PBEsol gives beta-silver aluminate (-3.6% (001) biaxial strain) a calculated band gap of 0.88 eV. Experiment gives unstrained AgAlO2 (Pna21) a band gap of 2.83 eV.
DD-PBE0+SOC gives Zn4STe3 (R3m, No. 160) a calculated band gap of 1.01 eV.
mBEEF predicts that LuInGa2N4 (P3m1, No. 156) (keeping the ScInGa2N4 lattice) has a calculated band gap of 1.40 eV.
LDA gives ZrPdGe2 (P4/nmm) (on the lattice of ZrAuGe2) a calculated band gap of 0.00 eV.
PBEsol predicts that SrAu6F8 (R-3, No. 148) has a calculated band gap of 0.00 eV.
GW (G0W0 from r²SCAN) predicts that ScSbNi2O6 (R3, No. 146) ((11-20) in-plane biaxial strain of -1.5%, no out-of-plane cell relaxation) (remark: not the ground state) has a calculated band gap of 4.14 eV.
DD-PBE0 gives AuAlS2 (P2/c, No. 13) (+2.25% uniaxial deformation along [001], cell otherwise fixed) a calculated band gap of 1.52 eV.
HSE06 predicts that zirconium germanate (I4_1/a, No. 88) ((100) in-plane biaxial strain of +1.6%, no out-of-plane cell relaxation) has a calculated band gap of 5.61 eV.
HSE06 predicts that ZrTi2CuCd2 (I4/mmm) has a calculated band gap of 0.00 eV.
HSE06 gives ScTl2InCl6 (R3, No. 146) (+3% uniaxial deformation along [1-100], cell otherwise fixed) a calculated band gap of 3.85 eV.
HSE06 predicts that ZrTi2O6 (Cm) has a calculated band gap of 4.68 eV.
HSE06 gives LuSc3S3O4 (Amm2, No. 38) a calculated band gap of 2.68 eV.
rev-vdW-DF2 gives HfMoS3Te (P3m1, No. 156) (under 4 GPa) a calculated band gap of 0.00 eV.
r²SCAN50 predicts that Ca2ZnO3 (Pnma, No. 62) has a calculated band gap of 7.97 eV.
evGW@r²SCAN gives CdZn4SSe4 (I-4m2, No. 119) a calculated band gap of 2.64 eV.
PBEsol predicts that Sr3BAsO3 (P6_3/mmc, No. 194) (keeping the Ca3BAsO3 lattice) has a calculated band gap of 2.01 eV.
GW (G0W0 from PBEsol) gives MnFe3 (Pm-3m, No. 221) (remark: doubtful) a calculated band gap of 0.00 eV.
HISS+SOC gives SrGaSi (P-6m2, No. 187) a calculated band gap of 0.00 eV.
HSE06 gives MgZnTe2 (R3m, No. 160) ((0001) in-plane biaxial strain of +1.5%, no out-of-plane cell relaxation) a calculated band gap of 2.13 eV.
HSE06 predicts that CaCd3ZnTe5 (R3m, No. 160) has a calculated band gap of 1.74 eV.
HSE06+D3(BJ) predicts that HgNO2 (P21/c) (at 3 GPa) has a calculated band gap of 3.07 eV.
GW (G0W0 from r²SCAN) gives InB3N4 (Cm, No. 8) (+0.5% (001) biaxial strain) a calculated band gap of 1.79 eV.
HSE06+D3(BJ) predicts that hafnium triselenide (P2_1/m, No. 11) (uniaxial [010] strain of -1.5%) has a calculated band gap of 0.43 eV. When unstrained HfSe3 (ZrSe3 type, P21/m) is measured, the optical gap is 1.02 eV (diffuse reflectance spectroscopy).
vdW-DF-C09 gives AgIn2 (P4/nmm) a calculated band gap of 0.00 eV. As measured, AgIn2 (C16, I4/mcm) has a band gap of 0 eV (a metal, no gap).